Simulation summary

* Ir: revPBE volume 14.6 Å3/atom; vs experiment: volume = 14.15 Å³/atom (diffraction)
* tetragonal CeMn₂Ge₂ (space group I4/mmm): PBEsol length of lattice vector a 3.936 Å, c 10.67 Å; vs experiment: a = 4.135, c = 10.928 Å (ThCr2Si2 type, powder, X-ray diffraction)
* tetragonal ZrGeTe (space group P4/nmm): PBE length of lattice vector a 3.897 Å, c 8.682 Å, volumetric mass density 7.341 g/cm3, average distance from each atom to its closest neighbor 2.880 Å, shortest nearest-neighbor distance 2.756 Å; vs experiment: a = 3.83, c = 8.6 Å (diffraction), density = 7.51 g/cm³ (tetragonal, directly measured, not X-ray)
* rhombohedral CuAg₃SO (space group R3m): r²SCAN volume 19.9 Å3/atom
* Rh3Pb2Se2 (space group R-3m), neutral Rh-on-Pb antisite (8-fold site), 28-atom cell: r²SCAN DOS within ~0.4 eV of E_F 0.618 states/eV per atom
* cubic Hf₂Mn (space group Fd-3m), Mg dopant on a Mn site, 1 out of 8: LDA (remark: doubtful: it includes the strain energy of another functional's geometry) ΔE_sub 1.85 eV
* tetragonal NbMoV₈Si₆ (space group I-42m): vdW-DF2 volume 14.4 Å3/atom
* orthorhombic RhCo₂(010) surface (space group Immm), 9.0-Å-thick slab: LDA work function 5.08 eV